First-principles data

According to rev-vdW-DF2, GaScO3 [Cm] (+1.8% shear strain between [001] and [010]) has a calculated band gap of 2.85 eV.
According to HSE06@PBE, O6SnSr2Zr [I4/m] ((001) biaxial strain, ε = +1.5%) has a calculated band gap of 5.84 eV.
According to HSE06@PBE, GeN4Si2 [P2_1/m] (uniaxial strain ε = -0.5% along [001]) has a calculated band gap of 5.03 eV.
At the GW (G0W0 from PBE) level, O3PbTi [R3m] shows a calculated band gap of 3.63 eV.
At the HSE06@PBE level, a sheet of Hf2PtS5Se shows a calculated band gap of 1.87 eV.
At the DFT (LDA) level, AlGaIn2O6 [Cm] shows a calculated band gap of 1.34 eV.
According to GW (G0W0 from PBE), PtS6Se2Sn3 [Cm] (pressure: 3 GPa) has a calculated band gap of 1.28 eV.
According to DFT-PBE, CdS2Sn [R-3m] (in the SnGeS2 lattice) (remark: doubtful: the gap is so narrow that the bands may be crossed or inverted) has a calculated band gap of 0.13 eV.
According to AM05+SOC, GeSeTh [I4/mmm] (uniaxial strain ε = +2.4% along [100]) has a calculated band gap of 0.00 eV.
According to DFT-PBE, S2W [P6_3/mmc] ((0001) biaxial strain, ε = -2%) has a calculated band gap of 0.92 eV. Experiment gives unstrained S2W (2H, P63/mmc) a band gap of 1.35 eV.
At the PBE0@PBE level, Li2NbPS6 [R3] shows a calculated band gap of 2.09 eV.
At the r2SCAN+rVV10 level, HLi2N [R3m] shows a calculated band gap of 3.22 eV.